Calculated properties

HSE06 run on Ba₂H₁₂MgN₆ (space group No. 148) finished: calculated minimum direct energy gap = 4.13 eV
r²SCAN+U run on AlBMnO₅ (space group No. 2) finished: calculated minimum direct energy gap = 1.98 eV
r2SCAN run on Ca₂Cu₂Te₃ (space group No. 62) finished: calculated minimum direct energy gap = 1.15 eV
HSE06 run on C₂Sr (space group No. 140) finished: calculated minimum direct energy gap = 2.63 eV
HSE06 run on As₃KMn₄ (space group No. 123) finished: calculated minimum direct energy gap = 1.22 eV
r2SCAN run on Al₂Se₄Zn (space group No. 8) finished: calculated minimum direct energy gap = 2.84 eV; vs measured: Al2Se4Zn (I-4): band gap = 3.5 eV (single crystal, 298 K)
r²SCAN+rVV10 run on CuHgPCl (space group P21/c) finished: calculated minimum direct energy gap = 1.38 eV
r2SCAN run on MgAl2SiO6 (space group P212121) finished: calculated minimum direct energy gap = 5.51 eV
HSE06 run on Ga₂S₄Zn (space group No. 122) finished: calculated minimum direct energy gap = 2.90 eV
r²SCAN+rVV10 run on O₆SbSn₂ (space group No. 2) finished: calculated minimum direct energy gap = 1.23 eV
HSE06 run on YMnAsTe (space group Pmmn) finished: calculated minimum direct energy gap = 0.75 eV, calculated Eg (with SOC) = 0.62 eV
HSE06 run on In₂SiTe₅ (space group No. 5) finished: calculated minimum direct energy gap = 1.53 eV
HSE06 run on rhombohedral AlLaO₃ (space group No. 167) finished: calculated minimum direct energy gap = 5.38 eV; vs measured: band gap = 5.6 eV (single crystal, optical measurement)
HSE06 run on BeF₄Li₂ (space group No. 148) finished: calculated minimum direct energy gap = 10.10 eV
HSE06 run on Cu₂Nd₂O₆Sr (space group No. 139) (remark: 4f levels left out) finished: calculated minimum direct energy gap = 3.31 eV
HSE06 run on FNTi (space group No. 156) finished: calculated minimum direct energy gap = 4.37 eV
r²SCANh run on YMn2CmO3Te2 (space group C222) finished: calculated minimum direct energy gap = 2.10 eV, ρ = 7.33 g cm⁻³, energy above the convex hull of competing phases = 72 meV atom⁻¹
HSE06 run on Ag₂I₄Zn (space group No. 82) finished: calculated minimum direct energy gap = 3.16 eV
HSE06 run on Na₂S₃Zr (space group No. 12) finished: calculated minimum direct energy gap = 2.89 eV, ρ = 3.07 g cm⁻³
r2SCAN run on In₂O₅Ta (space group No. 65) finished: calculated minimum direct energy gap = 0.88 eV
HSE06 run on LaO₃Sb (space group No. 62) finished: calculated minimum direct energy gap = 0.94 eV, ρ = 6.55 g cm⁻³, energy above the convex hull of competing phases = 353 meV atom⁻¹
HSE06 run on CuF₆Li₂ (space group No. 136) finished: calculated minimum direct energy gap = 2.02 eV
HSE06 run on Na3VO4·3H2O (space group R3) finished: calculated minimum direct energy gap = 5.73 eV
r2SCAN run on BaGa2MoS6 (space group P1) finished: calculated minimum direct energy gap = 2.01 eV
r²SCAN+rVV10 run on BrCuHO (space group No. 14) finished: calculated minimum direct energy gap = 0.95 eV
HSE06 run on ZnThO3 (space group Pnma) finished: calculated minimum direct energy gap = 5.08 eV
r²SCAN+rVV10 run on GeS₆SiSn (space group No. 2) finished: calculated minimum direct energy gap = 1.64 eV
r²SCAN+U run on MoO₆V₃ (space group No. 206) finished: calculated minimum direct energy gap = 0.72 eV
r²SCAN+rVV10 run on TmWO3(PO4) (space group P21) (remark: 4f levels left out) finished: calculated minimum direct energy gap = 2.59 eV
HSE06 run on K₃Mg₃Mn₂P₉Zn₇ (space group No. 8) finished: calculated minimum direct energy gap = 1.55 eV
r²SCAN+U run on FeHf₂InO₆ (space group No. 14) finished: calculated minimum direct energy gap = 0.94 eV
HSE06 run on NaAl(SeO4)2 (space group C2/m) finished: calculated minimum direct energy gap = 5.60 eV